First-principles data

Within PBE, Bi5As3 in R3m (on the lattice of Sb5As3) (remark: doubtful) is found to have a density of states within about 0.2 eV of the Fermi level of 0.131 states/eV per atom.
Within HSE06@PBE, tetragonal AlAs4Ga3 in P-4m2, tetragonal is found to have a calculated smallest direct gap of 1.565 eV. As measured, Ga0.75Al0.25As (alloy, F-43m) has a band gap of 1.81 eV (film, 300 K, direct, reflectivity).
tetragonal O4ScTa in P-4m2, tetragonal was studied in MACE-MPA-0 (machine-learned potential), where its lowest optical phonon at the zone centre (negative if imaginary) equals -121.3 cm⁻¹.
Within PET-OMat-S+D3(BJ) (machine-learned potential), orthorhombic NbP2Ta in Imm2, orthorhombic ((100) plane strained biaxially by +3%) (remark: without LO-TO splitting) is found to have a highest zone-center phonon frequency of 381 cm-1.
hexagonal Cu2Li in P6/mmm, hexagonal was studied in PBE+D3(BJ), where its density of states within about 0.2 eV of the Fermi level equals 0.294 states/eV per atom.
Within SevenNet-0 (machine-learned potential), tetragonal O3PbTi in P4mm, tetragonal (uniaxial strain ∥ [001]: -1.5%) is found to have an energy relative to the unstrained cell of 0.217 meV/atom and a uniaxial stress, positive in tension of -0.307 GPa.
Within PBE0, monoclinic AlGaIn2N4 in Cm, monoclinic is found to have a calculated smallest direct gap of 2.324 eV.
monoclinic B2MnO6Sr2 in P21/c, monoclinic was studied in PBE+U, where its volume equals 13.7 Å³/atom.
Within PBE+D3(BJ), 2H-Se2W ((0001) plane strained biaxially by +4.5%) is found to have a strain normal to the (0001) plane of -1.626 %.
Within PBE, Al2SnWO8 in Cm (+3.38% shear strain between [100] and [010]) (remark: doubtful) is found to have a mean electron effective mass of 2.17 m_e.
rhombohedral GaInN2 in R3m, rhombohedral was studied in HSEsol, where its calculated band gap equals 1.06 eV. Measurements on In0.5Ga0.5N (alloy, wurtzite, P63mc) find a band gap of 1.75 eV (film, 295 K, optical absorption).
orthorhombic KO6ScTi2 in Amm2, orthorhombic was studied in PBEsol, where its hole mass (harmonic mean over directions) equals 1.602 m_e.
tetragonal BaHf2O6Sr in P4/mmm, tetragonal (in the unit cell of BaSrTi2O6) was studied in PBE, where its bulk modulus equals 291 GPa.
trigonal AgB2LiSi2 in P-3m1, trigonal (6 GPa) was studied in BLYP, where its volume equals 13.5 Å³/atom.
Within SevenNet-0+D3(BJ) (machine-learned potential), Sn2GeSiO8 in Pm (+0.75% biaxial strain in the (001) plane) is found to have a volume of 10.6 Å³/atom.
Within PBE, monoclinic CGe3Si3Sn in Cm, monoclinic (uniaxial strain ∥ [001]: +1.2%) is found to have a lattice constant a of 12.66 Å, a lattice constant b of 3.866 Å, a lattice constant c of 6.787 Å, a density of 4.390 g/cm³, a mean distance to the nearest neighbour of 2.210 Å and a shortest distance from C to its first shell of neighbours of 1.914 Å.